DFT results

| crystal | space group | system | method | remark | result | measured |
|---|---|---|---|---|---|---|
| AgCl2 | Pbca | - | DFT-PBE | - | mass per unit volume 3.70 g/cm^3; energy relative to competing phases 20 meV atom⁻¹; E_coh 2.16 eV atom⁻¹; total DOS at the Fermi energy 0.85 per eV per atom | - |
| V5Te4 | C2/m | - | DFT-r2SCAN | - | maximum local moment m_max 2.30 Bohr magnetons; magnetic polarization J 0.17 T; magnitude of the spin polarization at the Fermi level 44 % | - |
| NaLiS | P4/nmm | - | DFT-r2SCAN | - | bulk modulus 38 GPa | - |
| SrFe(CN)₄ | C2/m | - | DFT-r2SCAN | the magnetic order is undecided | maximum local moment m_max 1.77 Bohr magnetons; magnetic polarization J 0.00 T; energetic preference for ferromagnetism over the lowest-lying alternative ordering 0.0 meV per magnetic atom | - |
| K10Pd5Cl24 | P4mm | - | HSEsol | - | formation energy per atom -1.4 eV atom⁻¹ | - |
| nickel(II) selenite (NiSeO₃) | Pnma | - | a study of an altermagnet's splitting in HSE06 (with r²SCAN+U's k-mesh correction) | - | HSE06 mean altermagnetic band splitting 0.028 eV | - |
| K₂Pb₂TeSe₂ | I2₁2₁2₁ | - | DFT-HSE06 | - | theoretical E_g^dir 1.37 eV | - |
| Ba₂SrY₄O₉ | R3 | - | DFT-r2SCAN | - | formation energy per atom -3.5 eV atom⁻¹ | - |
| Ni2Mn3O8 | P63mc | transition: Néel | r²SCAN+U fit to orders, Monte Carlo | - | Néel temperature T_N from a fit to the energies of magnetic orderings 129 K | - |
| AgCd₂GaS₄ | I4̄ | - | HSEsol | - | formation energy per atom -0.7 eV atom⁻¹ | - |
| nickel(III) fluoride (NiF₃) | R3̄ | - | PBE+U | - | net magnetic moment μ 0.2 μB per atom | - |
| HfCo₃B₂ | P6/mmm | spin-unpolarized | DFT-PBE | - | formation energy per atom -0.6 eV atom⁻¹ | - |
| HfNbIr₃Zn | P4/nmm | - | DFT-r2SCAN | - | average volume per atom 16 Å3/atom | - |
| KH₄Cl₅ | P4/nmm | - | r²SCAN+rVV10 | - | mass per unit volume 1.53 g/cm^3; E_coh 2.63 eV atom⁻¹ | - |
| HfCrSi | Pnma | - | DFT-r2SCAN | - | G 97 GPa; Young's modulus (Y) 234 GPa | - |
| KCuZrTe₃ | Cmcm | - | r²SCAN+rVV10 | - | net magnetic moment μ 0.0 μB per atom | - |
| Rb₂NaAgF₆ | Fm3̄m | - | DFT-r2SCAN | - | formation energy per atom -2.4 eV atom⁻¹ | - |
| Mg₇Zr₃As₄Se₆ | R3̄m | spin-unpolarized | r²SCAN+rVV10 | - | mass per unit volume 4.97 g/cm^3; E_coh 4.30 eV atom⁻¹; total DOS at the Fermi energy 0.117 per eV per atom | - |
| L21 Ru₂FeSi | - | - | DFT-r2SCAN | - | net magnetic moment μ 1.0 μB per atom | - |
| GdIr | Cmcm | - | DFT-r2SCAN | - | mass per unit volume 13.25 g/cm^3; E_coh 6.32 eV atom⁻¹; total DOS at the Fermi energy 0.21 per eV per atom | - |
| spinel zinc chromite | - | double counting: following, kelvin: 600 | PBEsol+DMFT at 600 K | - | magnetic-ion contribution to the states at the poorer edge of the DMFT gap (0 if there is no gap or a wide band sets it) 79 %; average long-lived magnetic moment of the Cr atoms from DMFT 2.9 Bohr magnetons | - |
| SrMgCdP2 | P3m1 | - | r²SCANh | - | net magnetic moment μ 0.0 μB per atom | - |
| calcite-type vanadium(III) borate | - | - | spin-polarised G0W0@HSE06 | - | HSE06+G0W0 offset of the lowest empty d level above the conduction band minimum 0.00 eV | - |
| hexagonal Ag2O | P-3m1 | no spin | DFT-r2SCAN | - | average volume per atom 14 Å3/atom | Ag2O (Pn-3m): volume = 17.98 Å³/atom (diffraction) |